Computed values

| Compound | Symmetry | System | Method | Remark | Result | experiment |
|---|---|---|---|---|---|---|
| InAlSb2 | Cm | -0.5% biaxial strain in the (100) plane | DFT-PBE | - | lattice constant a 6.442 Å; lattice constant b 5.717 Å; lattice constant c 6.374 Å; density 6.189 g/cm³; mean distance to the nearest neighbour 2.853 Å; shortest distance from In to its first shell of neighbours 2.961 Å | - |
| cubic SrPb3 | Pm-3m, no. 221 | - | DFT-PBE | - | lattice constant a 5.047 Å; density 9.161 g/cm³; mean distance to the nearest neighbour 3.569 Å | - |
| β-LiAsSe2 | - | - | DFT (r2SCAN) | - | lattice constant a 12.47 Å; lattice constant b 5.583 Å; lattice constant c 5.631 Å; density 4.413 g/cm³; mean distance to the nearest neighbour 2.477 Å; β of the conventional cell 112.9 ° | - |
| hexagonal ScMn6Sn3Si3 | P-6m2, no. 187 | (0001) plane strained biaxially by -1.2% | DFT-PBEsol | - | lattice constant a 5.031 Å; lattice constant c 8.603 Å; density 7.176 g/cm³; mean distance to the nearest neighbour 2.540 Å; shortest distance from Mn to its first shell of neighbours 2.459 Å; longest distance from Mn to its first shell of neighbours 2.676 Å | - |
| tetragonal PbSi2C3 | I-4m2, no. 119 | - | DFT-PBEsol | - | lattice constant a 3.267 Å; lattice constant c 14.10 Å; density 6.606 g/cm³; mean distance to the nearest neighbour 1.963 Å | - |
| Eu3Rh4Si16 | I4/mmm | - | PBE+U | - | lattice constant a 6.138 Å; lattice constant c 22.03 Å | - |
| α-GeS | - | (100) plane strained biaxially by -1.2% | rev-vdW-DF2 | - | lattice constant a 10.61 Å; lattice constant b 3.640 Å; lattice constant c 4.227 Å; density 4.259 g/cm³; mean distance to the nearest neighbour 2.455 Å; shortest distance from Ge to its first shell of neighbours 2.455 Å | GeS (Pnma): a = 10.47, b = 3.64, c = 4.3 Å (295 K, on the paper's own axes); unstrained GeS (orthorhombic, Pnma): density = 4.24 g/cm³ (single crystal, calculated from X-ray cell) |
| KInHf2Se6 | Amm2 | at 4 GPa | DFT-PBEsol | - | lattice constant a 9.879 Å; lattice constant b 7.474 Å; lattice constant c 7.047 Å; density 6.285 g/cm³; mean distance to the nearest neighbour 2.650 Å | - |
| Ni2SiGe2 | P63/mmc | - | DFT-PBE | - | lattice constant a 3.792 Å; lattice constant c 11.58 Å | - |
| TaNbO5 | P2/m | +0.5% biaxial strain in the (100) plane | DFT (r2SCAN) | - | lattice constant a 6.197 Å; lattice constant b 3.806 Å; lattice constant c 7.377 Å; density 6.753 g/cm³; mean distance to the nearest neighbour 1.957 Å; shortest distance from O to its first shell of neighbours 1.922 Å | - |
| tetragonal Zr2GeSiO8 | P-4m2, no. 115 | - | DFT-PBEsol | - | lattice constant a 5.917 Å; lattice constant c 8.390 Å; density 2.324 g/cm³; mean distance to the nearest neighbour 1.727 Å; shortest distance from Ge to its first shell of neighbours 1.738 Å; longest distance from Ge to its first shell of neighbours 1.738 Å | - |
| orthorhombic La2Al3In | Pmm2, no. 25 | (001) plane strained biaxially by -2% | DFT-PBEsol | - | lattice constant a 3.747 Å; lattice constant b 4.598 Å; lattice constant c 8.240 Å; density 5.539 g/cm³; mean distance to the nearest neighbour 2.866 Å; shortest distance from In to its first shell of neighbours 2.712 Å | - |
| monoclinic Fe7Co | P2/m, no. 10 | (100) plane strained biaxially by +1.6% | DFT-PBE | - | lattice constant a 2.437 Å; lattice constant b 4.077 Å; lattice constant c 9.476 Å; density 7.970 g/cm³; mean distance to the nearest neighbour 2.437 Å; shortest distance from Co to its first shell of neighbours 2.437 Å | - |
| orthorhombic GaAl2AsSb2 | Imm2, no. 44 | at 4.5 GPa | DFT-PBEsol | - | lattice constant a 4.150 Å; lattice constant b 12.44 Å; lattice constant c 5.853 Å; density 4.860 g/cm³; mean distance to the nearest neighbour 2.476 Å; shortest distance from Sb to its first shell of neighbours 2.585 Å | - |
| CaCdZn2O4 | Amm2 | - | DFT-PBEsol | - | lattice constant a 3.434 Å; lattice constant b 7.913 Å; lattice constant c 8.657 Å; density 4.902 g/cm³; mean distance to the nearest neighbour 2.025 Å; shortest distance from Zn to its first shell of neighbours 1.975 Å | - |
| tetragonal La2CrO4 | I4/mmm, no. 139 | - | DFT-PBE | - | lattice constant a 3.900 Å; lattice constant c 12.42 Å; density 6.923 g/cm³; mean distance to the nearest neighbour 2.106 Å | - |
| trigonal Au2AgIn2 | P3m1, no. 156 | (0001) plane strained biaxially by +4.5% | PBE+D3(BJ) | - | lattice constant a 3.182 Å; lattice constant c 23.22 Å; density 11.93 g/cm³; mean distance to the nearest neighbour 2.887 Å; shortest distance from Au to its first shell of neighbours 2.825 Å; longest distance from Au to its first shell of neighbours 3.182 Å | - |
| Sc2GaAlO6 | P-6m2 | +0.8% uniaxial strain along [0001] | DFT-PBEsol | - | lattice constant a 3.247 Å; lattice constant c 11.70 Å; density 4.394 g/cm³; mean distance to the nearest neighbour 1.943 Å; shortest distance from Ga to its first shell of neighbours 1.874 Å; longest distance from Ga to its first shell of neighbours 1.979 Å | - |
| rhombohedral SnSSe | R3m, no. 160 | under uniaxial strain of +1.6% in the [1-100] direction | DFT-PBEsol | - | lattice constant a 7.582 Å; lattice constant c 18.27 Å; density 5.086 g/cm³; mean distance to the nearest neighbour 2.621 Å; shortest distance from Sn to its first shell of neighbours 2.572 Å; longest distance from Sn to its first shell of neighbours 2.716 Å | - |
| orthorhombic Hf2NbTi5Si8 | Pmm2, no. 25 | - | DFT (r2SCAN) | - | lattice constant a 3.633 Å; lattice constant b 7.466 Å; lattice constant c 9.201 Å; density 6.082 g/cm³; mean distance to the nearest neighbour 2.596 Å; shortest distance from Nb to its first shell of neighbours 2.652 Å | - |
| orthorhombic MnRuIrSn7 | Fmm2, no. 42 | - | DFT-PBE | - | lattice constant a 9.530 Å; lattice constant b 13.37 Å; lattice constant c 13.41 Å | - |
| Ca6SiGeO2 | Imm2 | +0.8% uniaxial strain along [100] | DFT-PBE | - | lattice constant a 6.740 Å; lattice constant b 9.449 Å; lattice constant c 6.708 Å; density 2.901 g/cm³; mean distance to the nearest neighbour 2.521 Å; shortest distance from Ge to its first shell of neighbours 3.073 Å | - |
| cubic MnGa4 | Im-3m, no. 229 | under uniaxial strain of +1.5% in the [111] direction | DFT-PBE | - | lattice constant a 5.632 Å; density 6.207 g/cm³; mean distance to the nearest neighbour 2.437 Å; shortest distance from Mn to its first shell of neighbours 2.429 Å; longest distance from Mn to its first shell of neighbours 2.468 Å; mean transverse strain -0.323 % | unstrained MnGa4 (cubic PtHg4 type, Im-3m): a = 5.596 Å (300 K, powder X-ray diffraction) |
| PtPd3Si4 | Pm | - | DFT (r2SCAN) | - | lattice constant a 5.580 Å; lattice constant b 3.511 Å; lattice constant c 6.075 Å; density 8.742 g/cm³; mean distance to the nearest neighbour 2.431 Å; β of the conventional cell 90.05 ° | - |
| Ti3W3C5 | Cm | +0.8% biaxial strain in the (001) plane | DFT-PBEsol | - | lattice constant a 5.298 Å; lattice constant b 9.162 Å; lattice constant c 5.262 Å; density 10.43 g/cm³; mean distance to the nearest neighbour 2.065 Å; shortest distance from C to its first shell of neighbours 2.022 Å | - |
| cubic CuCo4InS8 | F-43m, no. 216 | at 4 GPa | DFT-PBE | - | lattice constant a 9.605 Å; density 5.026 g/cm³; mean distance to the nearest neighbour 2.266 Å; mean distance from the Cu site to its 4 nearest neighbours 2.315 Å | - |
| monoclinic HfSnGeSi3N8 | Pm, no. 6 | - | DFT-PBE | - | lattice constant a 8.007 Å; lattice constant b 3.117 Å; lattice constant c 8.062 Å; density 5.215 g/cm³; mean distance to the nearest neighbour 1.809 Å; β of the conventional cell 116.4 ° | - |
| IrPtNi2Si4 | Pm | +1% uniaxial strain along [001] | DFT (r2SCAN) | - | lattice constant a 5.282 Å; lattice constant b 3.464 Å; lattice constant c 5.893 Å; density 9.504 g/cm³; mean distance to the nearest neighbour 2.353 Å; shortest distance from Ir to its first shell of neighbours 2.326 Å | - |
| orthorhombic PdNiSi2 | Pmn2_1, no. 31 | - | DFT-PBEsol | - | lattice constant a 3.398 Å; lattice constant b 5.362 Å; lattice constant c 5.821 Å; density 6.930 g/cm³; mean distance to the nearest neighbour 2.334 Å | - |
| antifluorite Li2Te | Fm-3m | at 0.5 GPa | DFT (r2SCAN) | - | lattice constant a 6.465 Å; density 3.478 g/cm³; mean distance to the nearest neighbour 2.799 Å; shortest distance from Li to its first shell of neighbours 2.799 Å; longest distance from Li to its first shell of neighbours 2.799 Å; change in volume -1.578 % | Li2Te (Fm-3m) at ambient pressure: a = 6.517 Å; Li2Te (fluorite, Fm-3m) at ambient pressure: density = 3.39 g/cm³ (X-ray) |
| MnPSe3 | - | 2D slab | DFT-PBEsol | not the ground state | lattice constant a 6.227 Å; mean distance to the nearest neighbour 2.303 Å; height between the outermost atoms 3.331 Å | - |
| monoclinic YScTi2O7 | C2, no. 5 | under uniaxial strain of -1% in the [100] direction | DFT-PBEsol | - | lattice constant a 6.447 Å; lattice constant b 9.152 Å; lattice constant c 5.198 Å; density 3.760 g/cm³; mean distance to the nearest neighbour 1.886 Å; shortest distance from Sc to its first shell of neighbours 2.069 Å | - |